First-principles data

Calculations on VN in Fm-3m (at 9 GPa) with GFN1-xTB (tight binding) yield an average volume per atom of 7.9 Å³ per atom. When VN (Fm-3m) at ambient pressure is measured, the volume is 8.82 Å³/atom (293 K, diffraction).
Calculations on PbSiGe2 in Pmm2 (-1.6% [100] uniaxial strain) with DFT (PBE) yield an average volume per atom of 27.3 Å³ per atom.